PBEsol gives anatase-type ZrO2 [I41/amd] a volume of 14 Å³/atom. In experiments on ZrO2 (P21/c), the volume is 11.72 Å³/atom (diffraction).